DFT results

With HSEsol, we obtain for AgTaO3 in Pm-3m (+1.5% biaxial strain in the (001) plane) a calculated energy band gap of 3.2 eV. With LDA, we obtain for BaPbSn2O6 in Pmm2 (at 4 GPa) a calculated energy band gap of 1.6 eV. With GFN1-xTB (tight binding), we obtain for trigonal ordered WS0.75Se1.25 in P3m1 (10% unlike-species pairs, P3m1 ordering) a calculated energy band gap of 1.4 eV. Calculations on trigonal In2AlP3 in P3m1 with PBE yield a calculated energy band gap of 1.1 eV. With HSE06, we obtain for MgMnS2 in C2/m (+2.25% shear strain between [001] and [010]) a calculated energy band gap of 3.1 eV. With PBEsol, we obtain for orthorhombic ordered CaMg1.75Zn0.25 in Amm2 ((001) plane strained biaxially by +1%) a calculated energy band gap of 0.0 eV. With PBE, we obtain for HfZrTi2N4 in R3m (+3% biaxial strain in the (0001) plane, other dimensions held) a calculated energy band gap of 0.0 eV. Calculations on Be2ScN2Cl in P-6m2 with HSE06 yield a calculated energy band gap of 1.3 eV. When Mg0.25Zn0.75O (alloy, P63mc) is measured, the band gap is 3.83 eV (film, optical absorption). Calculations on monoclinic ordered Mg0.25Zn0.75O in Pm ([100], [001] shear strain component = +3%) with HSE06@PBE yield a calculated energy band gap of 3.0 eV. Calculations on YBiAl2O6 in R32 with HSE06 yield a calculated energy band gap of 3.7 eV. Experiment gives unstrained YN (Fm-3m) a band gap of 1.5 eV. With RPBE, we obtain for rock salt YN in Fm-3m (-1.6% uniaxial deformation along [110]) a calculated energy band gap of 0.2 eV. With PW91, we obtain for rhombohedral ordered Mg0.5Zn0.5S0.5Se0.5 in R3m a calculated energy band gap of 2.0 eV.